formula; symmetry; system; theory; remark; result; experiment
MgZn2S3; R3m; -; DFT-PBEsol; -; "a 3.847 Å; unit cell dimension c 28.42 Å"; -
PbSi2C3; Imm2; (1 0 0) slab, 6.5 Å film; PW91; doubtful: it includes the strain energy of another functional's geometry; surface formation energy 2.09 J/m2; -
ordered InSe0.5S0.5; R3m; neutral S-on-Se antisite defect, 28-atom cell; HSE06@PBE; -; "calculated widest band gap in the vicinity of the Fermi level 1.080 eV; calculated E_LUMO − E_HOMO 1.080 eV"; -
Ba2ZrSnO6; Fm-3m; -; SevenNet-l3i5 (machine-learned potential); -; formation energy from the elements -2.73 eV atom⁻¹; -
Co5Pt; P2/m; -; PET-OMat-S (machine-learned potential); -; formation energy from the elements -0.01 eV atom⁻¹; -
MnNiTe2; P-3m1; (10-10) surface, 10.5 Å film; DFT-PBE; -; surface formation energy 0.38 J/m2; -
In3P2Sb; P3m1; (11-20) slab, 4.4 Å film; DFT-PBE; -; surface formation energy 0.33 J/m2; -
ordered In0.8Al0.2P; R3m; -; DFT-PBEsol; -; "a 4.098 Å; unit cell dimension c 50.22 Å"; -
AlIn2Ga3N6; C2/m; -; DFT (LDA); -; hole conductivity effective mass (directional harmonic mean) 0.592 m₀; -
TiMoGeSi3; C2; (100) surface, 8.3 Å film; DFT-PBEsol; -; density of states within about 0.2 eV of the Fermi energy 0.578 states/eV per atom; -
Al3PN2; Cmc21; (1 1 0) slab, 5.0 Å film; DFT (LDA); -; ionisation energy 6.05 eV; -
SbSeBr; Pnma; neutral missing Sb atom, 24-atom cell; PBE+D3(BJ); doubtful; "net spin magnetisation per cell 0.332 μB; largest on-site spin moment 0.098 μB"; -
RhO2; P42/mnm; Sb at the Rh position, 1 in 8; DFT-PBE; -; density of states within about 0.4 eV of the Fermi energy 0.520 states/eV per atom; -
HfWNi4; C2/m; -; DFT-PBEsol; -; shortest interatomic distance d_min 2.459 Å; -
Cr6HgGe; Pm-3; -; LAK; -; atomic volume 13.2 Å^3/atom; -
fluorite-type CoSi2; Fm-3m; (1 1 1) slab, 18.6 Å film; optB86b-vdW; doubtful: it includes the strain energy of another functional's geometry; surface formation energy 1.73 J/m2; -
Ta2V; I4/mmm; (1 1 0) slab, 9.0 Å film; PET-MAD-S 1.6 (machine-learned potential); -; surface formation energy 2.66 J/m2; -
ordered Sn0.5Ge0.5Se; Pmc21; 2D form, 1 layer; DFT (LDA); doubtful; ionisation energy 4.98 eV; -
ordered Ge1.5Si1.5N4; Pm; neutral missing Ge atom (site 1 of 3), 28-atom cell, from the pure elements; DFT-PBEsol; -; defect formation enthalpy ΔH_f 9.37 eV; -
zinc-blende ZnSe; -; -; PET-OMat-S+D3(BJ) (machine-learned potential); -; atomic volume 22.7 Å^3/atom; volume 22.55 Å³/atom (diffraction)
BiSb3Te6; Cm; neutral Bi-on-Sb antisite defect (site 3 of 3), 30-atom cell, from the pure elements; PBE+D3(BJ); -; defect formation enthalpy ΔH_f -0.23 eV; -
GaAl2SbAs2; P3m1; (11-20) surface, 4.2 Å film; DFT-PBE; -; surface formation energy 0.44 J/m2; -
CsCl-type SiRu; Pm-3m; (1 1 0) slab, 4.1 Å film; DFT (r2SCAN); -; density of states within about 0.2 eV of the Fermi energy 0.630 states/eV per atom; -
In3AlGaN5; Cm; -; GFN1-xTB (tight binding); -; "aggregate shear-wave velocity V_S 2.587 km/s; elastic Debye temperature θ_D 347.4 K"; -
wurtzite AlN; P63mc; Ge at the Al position, 1 in 18; PET-OMat-S (machine-learned potential); -; energy of substitution 3.16 eV; -
ScNbSi2; Pmn21; (1 0 0) slab, 7.3 Å film; DFT-PBEsol; -; surface formation energy 2.02 J/m2; -
Mo3Se2S4; P1; 2D form, 1 layer; PBE+D2; -; calculated lowest direct band-gap energy E_dir 1.692 eV; -
bcc Fe; -; (1 1 0) slab, 5.9 Å film; DFT-PBEsol; -; "mean nearest-neighbour (NN) spacing 2.412 Å; film thickness measured between the outermost atomic centers 3.976 Å; shortest interatomic distance d_min 2.412 Å"; -
Sc2GaAlN4; P4/mmm; -; DFT-PBE; -; electron effective mass 0.30 m₀; -
TaSnS2Se2; Pm; 2D form, 1 layer; r2SCAN+D3(BJ); -; density of states within about 0.2 eV of the Fermi energy 0.383 states/eV per atom; -
Ni3Al4; C2/m; (0 0 1) slab, 13.6 Å film; SevenNet-l3i5 (machine-learned potential); -; surface formation energy 1.54 J/m2; -
Ga3P2As; I-4m2; neutral missing Ga atom (next to 4 P), 30-atom cell, from the pure elements; DFT-PBEsol; doubtful: it includes the strain energy of another functional's geometry; defect formation enthalpy ΔH_f 3.82 eV; -